Computed values

At the r²SCAN level, IrPb<sub>2</sub>KO<sub>6</sub> (Pnnm) shows a nearest neighbours (Ir–O) of 1.93 Å, a nearest neighbours (Pb–O) of 2.35 Å and a nearest neighbours (K–O) of 2.49 Å.
At the r2SCAN+rVV10 shifted to the HSE06 gap level, ZrY<sub>3</sub>K<sub>3</sub>Se<sub>8</sub> (R-3m) shows a calculated onset above band gap of 0.20 eV, an onset of direct absorption at 10 per μm of 3.06 eV, a direct absorption at 589 nm of 0.00 per μm and an efficiency of an ideal solar cell 0.5 μm thick by direct absorption of 12.9 %.
According to r²SCAN, Ni<sub>5</sub>HfAs (P4/mmm) has a unscreened plasma energy of free electrons of 2.58 eV, a lowest plasmon of 16.97 eV, a sunlight absorbed by an opaque piece of 42 %, a daylight through a 10 nm film of 15 %, a width of hyperbolic range of 0.00 eV and a mean interband ε2 from 800 to 2500 nm of 34.
According to r²SCAN, AgMg<sub>3</sub>Sr (P2<sub>1</sub>/m) (remark: elastically unstable) has a density of 3.41 g/cm³.
At the r²SCAN level, Pd<sub>3</sub>Ba<sub>4</sub>O<sub>9</sub> (P1) shows an energy above hull of 0.0 meV/atom, a cohesive energy of 4.77 eV/atom and a density of 6.73 g/cm³.
According to r²SCAN, MoSc<sub>6</sub>Sb<sub>2</sub> (P-62m) has a shear modulus of 47.3 GPa, a Young's modulus of 118 GPa, a Poisson ratio of 0.24, a density of 4.93 g/cm³, a hydrostatic bulk modulus of 76.2 GPa and a universal anisotropy index of 0.20.
At the r²SCAN level, Pd<sub>4</sub>RhLa<sub>2</sub>Sb<sub>3</sub> (P-4m2) shows a mean Bader basin volume (La) of 22.5 Å³, a mean Bader basin volume (Rh) of 20.3 Å³, a mean Bader basin volume (Pd) of 20.4 Å³ and a mean Bader basin volume (Sb) of 23.4 Å³.
According to r²SCAN, Zr<sub>2</sub>FeLaN<sub>4</sub> (Cmcm) has a plasma frequency of 1.59 eV, a rms Fermi velocity of 1.67 ×10⁵ m/s, a resistivity times mean free path of 36.0 ×10⁻¹⁶ Ω m², a lowest plasma frequency of 0.90 eV, a highest plasma frequency of 2.01 eV and a resistivity times mean free path along best axis of 25.2 ×10⁻¹⁶ Ω m².
At the r²SCAN level, GaZn<sub>2</sub>IrSc<sub>4</sub> (R-3m) shows a states at the Fermi level of 0.50 per eV per atom.
According to r²SCAN, NiSbAs (Pmn2<sub>1</sub>) has an interband ε2 (0.5 eV) of 34, an interband ε2 (0.75 eV) of 22, an interband ε2 (1 eV) of 25, an interband ε2 (1.25 eV) of 26, an interband ε2 (1.5 eV) of 27 and an interband ε2 (2 eV) of 35.
At the HSE level, diindium triselenide (C2/m) shows a calculated least direct gap of 1.10 eV and a calculated band gap with spin-orbit coupling of 0.98 eV. In experiments on In2Se3 (phase not stated), the smallest direct gap is 1.42 eV (direct) and the band gap is 1.3 eV.
According to HSE, Cs2RbGaBi2 (Ibam) has a calculated band gap of 0.64 eV.
At the r²SCAN level, ordered Hf<sub>0.5</sub>Zr<sub>0.5</sub>PdCuIn (P-4m2) shows a states at the Fermi level per eV per atom of its element (Hf 5d) of 0.74, a states at the Fermi level per eV per atom of its element (Zr 4d) of 0.83, a states at the Fermi level per eV per atom of its element (Pd 4d) of 0.15, a states at the Fermi level per eV per atom of its element (Cu 3d) of 0.13, a states at the Fermi level per eV per atom of its element (In 5s) of 0.014 and a states at the Fermi level per eV per atom of its element (In 5p) of 0.24.
At the r²SCAN level, PdRh<sub>2</sub>LaB (P4/mmm) shows a field gradient Vzz (Pd) of -8.36 ×10²¹ V/m², a field gradient's asymmetry (Pd) of 0.00, a quadrupole coupling size (Pd) of 133 MHz, a highest NQR line (Pd) of 40.0 MHz, a field gradient Vzz (B) of 0.36 ×10²¹ V/m² and a field gradient's asymmetry (B) of 0.00.
At the r²SCAN level, Ni<sub>6</sub>MnV (P4/mmm) shows a states at the Fermi level per eV per atom of its element (V 3d) of 0.40, a states at the Fermi level per eV per atom of its element (Mn 3d) of 0.17 and a states at the Fermi level per eV per atom of its element (Ni 3d) of 0.66.
At the r2SCAN+rVV10 level, HfZrBiSb (P-3m1) shows a field gradient Vzz (Hf) of -7.82 ×10²¹ V/m², a field gradient's asymmetry (Hf) of 0.00, a quadrupole coupling size (Hf) of 637 MHz, a highest NQR line (Hf) of 137 MHz, a field gradient Vzz (Zr) of -2.84 ×10²¹ V/m² and a field gradient's asymmetry (Zr) of 0.00.
According to r²SCAN, ZnNa<sub>2</sub>F<sub>5</sub> (Immm) has a states at the Fermi level per eV per atom of its element (Zn 3d) of 0.52 and a states at the Fermi level per eV per atom of its element (F 2p) of 0.28.
According to r²SCAN, the 121Sb nuclear gamma resonance (NGR) spectrum of CoMn<sub>2</sub>Sb (Imm2) has an isomer shift against InSb (Sb) of 2.47 mm/s, a quadrupole coupling (Sb) of -4.57 mm/s, a field gradient Vzz (Sb) of 10.4 ×10²¹ V/m² and a field gradient's asymmetry (Sb) of 0.08.
At the r²SCAN level, CaAg6Al4 (P-6m2) shows a resistivity times mean free path along worst axis of 15.6 ×10⁻¹⁶ Ω m².
At the HSE level, EuLuS2 (R-3m) shows a calculated band gap of 0.00 eV.
At the r2SCAN+rVV10 level, C6H8GdNO9S (P-1) shows an electron mass (at 2° from a) of 11 m_e.
According to r²SCAN, Zn<sub>3</sub>Cs<sub>4</sub>F<sub>10</sub> (Cmce) has a mean electron effective mass of 0.49 electron masses.
At the r²SCAN level, Pd<sub>3</sub>Co<sub>2</sub> (R-3m) shows a shear modulus of 68.5 GPa, a Young's modulus of 182 GPa, a Poisson ratio of 0.33, a density of 10.8 g/cm³, a hydrostatic bulk modulus of 176 GPa and a universal anisotropy index of 0.89.
At the r2SCAN+rVV10 shifted to the HSE06 gap level, Bi<sub>2</sub>Au<sub>3</sub>K<sub>2</sub>Fr (R-3m) shows a calculated onset above band gap of 0.22 eV, an onset of direct absorption at 10 per μm of 1.77 eV, a direct absorption at 589 nm of 36 per μm and an efficiency of an ideal solar cell 0.5 μm thick by direct absorption of 26.5 %.
At the r²SCAN level, Hf2MnCoIr2Al2 (P-4m2) shows a formation energy of -0.80 eV per atom.
At the r²SCAN level, La2PaPuN6 (P21/c) shows a largest spin moment within a sphere of 1.34 μB and a best other order less best altermagnet of -4.2 meV per magnetic atom.
According to r²SCAN, the 119Sn nuclear gamma resonance (NGR) spectrum of SnIn<sub>3</sub>Au<sub>8</sub> (Cm) has an isomer shift against CaSnO3 or SnO2 (Sn) of 2.17 mm/s, a quadrupole splitting (Sn) of -0.36 mm/s, a field gradient Vzz (Sn) of 4.09 ×10²¹ V/m² and a field gradient's asymmetry (Sn) of 0.62.
According to r²SCAN, MnNiIr2 (P4/mmm) has a states at the Fermi level of 0.75 per eV per atom.
According to HSE, VPO4 (P63mc) has a sizes of the largest moments within atomic spheres (V) of 1.46 μB. In experiments on VPO4 (Cmcm), the ordered moment is 0.8 μB (for V, at 2 K, by neutron diffraction, on a powder).
According to r²SCAN, ScCaSe<sub>2</sub> (P4/nmm) has a shear modulus of 42.4 GPa, a Young's modulus of 105 GPa, a Poisson ratio of 0.23, a density of 4.39 g/cm³, a hydrostatic bulk modulus of 65.5 GPa and a universal anisotropy index of 0.77.
At the r2SCAN+U+rVV10 level, C4H8K2N4NiO10 (P21/c) shows a quadrupole coupling size (Ni) of 88.7 MHz and a highest NQR line (Ni) of 44.4 MHz.
According to r2SCAN+rVV10, C<sub>5</sub>H<sub>5</sub>AuClOP (Fdd2) has a mean Bader charge (Au) of 0.13 e, a mean Bader charge (H) of 0.19 e, a mean Bader charge (C) of -0.20 e, a mean Bader charge (P) of 1.63 e, a mean Bader charge (O) of -1.19 e and a mean Bader charge (Cl) of -0.55 e.